Simulation summary

[DFT (PBEsol)] CaNiCu2 [R3m]: elastic stiffness constant C13 = 21.81 GPa, elastic stiffness constant C33 = 100.8 GPa, elastic stiffness constant C44 = 14.91 GPa, Poisson's ratio (Voigt–Reuss–Hill average) = 0.298, longitudinal wave velocity of the polycrystalline aggregate = 4.596 km/s, transverse wave speed cT in a polycrystalline solid = 2.467 km/s
[DFT (PBEsol)] rock-salt gallium monotelluride [Fm-3m]: a-axis length = 5.794 Å, density ρ = 6.739 g cm⁻³, mean nearest-neighbour distance = 2.897 Å, minimum first-shell coordination distance d_min of Ga = 2.897 Å, distance from Ga to its farthest first-shell neighbor = 2.897 Å [observed: GaTe (monoclinic, C2/m): density = 5.44 g/cm³]
[Stillinger-Weber (force field)] rhombohedral ordered Cd0.2Zn0.8Se0.4Te0.6 [R3m]: V/N = 27.1 Å^3/atom
[r2SCAN meta-GGA] cubic GeSe2 (germanium(IV) selenide) [Pa-3]: density ρ = 5.050 g cm⁻³, mean nearest-neighbour distance = 2.532 Å, a-axis length = 6.718 Å, ⟨dNN⟩ (Ge site, 6-fold coordination) = 2.844 Å [observed: GeSe2 (amorphous): density = 4.16 g/cm³ (293 K)]
[HSE06 hybrid DFT] hexagonal ordered Cu3In0.5Ga0.5 [P-6m2]: calculated bandgap = 0.00 eV
[PET-OMAD-S (machine-learned potential)] tetragonal CsMg2GaSe4 [I-42m]: VRH shear modulus G = 8.64 GPa, Young's modulus (Voigt–Reuss–Hill average) = 23.98 GPa, Poisson's ratio (Voigt–Reuss–Hill average) = 0.388, longitudinal wave velocity of the polycrystalline aggregate = 3.356 km/s, transverse wave speed cT in a polycrystalline solid = 1.433 km/s, θD from elastic constants = 158.8 K
[WC] monoclinic BaMgPO4F [C2/c]: V/N = 13.2 Å^3/atom
[r2SCAN meta-GGA] monoclinic Sc3BiSbTe [C2/c]: V/N = 26.0 Å^3/atom
[DFT (PBEsol)] cubic La3Sn [Pm-3m]: V/N = 30.3 Å^3/atom [observed: volume = 33.65 Å³/atom (diffraction)]
[GW (G0W0@HSE06)] C4Te6 [P21/c]: calculated direct gap Eg,dir = 1.215 eV
[HSE06+D3] triclinic ICl3 (iodine(III) chloride) [P-1], under 6 GPa pressure: lowest optical-branch frequency at the BZ center (negative for an imaginary mode) = 65.70 cm⁻¹
[PET-MAD-S 1.6 (machine-learned potential)] monoclinic PNO [Cc] (remark: without LO-TO splitting): highest-frequency Γ mode without LO–TO splitting = 1262 cm⁻¹
[DFT (PBEsol)] cubic TiMnRhSi [F-43m] (remark: without LO-TO splitting): highest-frequency Γ mode without LO–TO splitting = 310 cm⁻¹
[r²SCAN+SOC] MnN [P-62m]: DOS within ~0.2 eV of EF = 0.652 states/eV per atom, largest local spin magnetic moment μ_spin = 3.216 μB, largest single-atom μ_orb (magnitude) = 0.004 μB [observed: MnN (θ, tetragonally distorted rocksalt, I4/mmm): ordered moment = 3.3 μB (for Mn, 298 K, neutron powder diffraction)]
[r2SCAN meta-GGA] Cs2RbI3 [P-3m1]: formation energy per atom = -1.88 eV per atom
[DFT (PBEsol)] hexagonal RbNbS2 [P-6m2]: hole effective mass (harmonic mean over directions) = 0.408 mₑ, VRH shear modulus G = 47.88 GPa, Young's modulus (Voigt–Reuss–Hill average) = 118.7 GPa, elastic stiffness constant C11 = 140.2 GPa, elastic stiffness constant C12 = 50.20 GPa
[HSE06 hybrid DFT] PdNi2AgSn2 [Cmmm], +2.4% biaxial strain in the (100) plane, other dimensions held: DOS within ~0.2 eV of EF = 0.427 states/eV per atom, elastic strain energy = 15.15 meV per atom, average in-plane stress (tensile positive) = 5.279 GPa
[r²SCAN+SOC] orthorhombic TiTaSi4 [F222]: formation energy per atom = -0.49 eV per atom
[DFT (PBEsol)] SnNb2O6 [C2/c], -3% biaxial strain in the (001) plane: elastic strain energy = 16.28 meV per atom, average in-plane stress (tensile positive) = -6.965 GPa
[vdW-DF-cx+U] rhombohedral ordered Mg0.25Zn0.75S [R3m]: V/N = 19.9 Å^3/atom
[PBEsol+DMFT] CsNaCrCl6 [P312]: calculated bandgap = 0.00 eV
[DFT (PBEsol)] orthorhombic Rh4Ni [Immm]: bulk modulus B0 = 283 GPa
[PET-OMat-S (machine-learned potential)] tetragonal MgPtPd2 [P4/mmm], biaxially strained by -1% in the (001) plane: elastic strain energy = 0.983 meV per atom, average in-plane stress (tensile positive) = -1.005 GPa
[SOGGA] orthorhombic InBiS3 [Pnma]: V/N = 23.2 Å^3/atom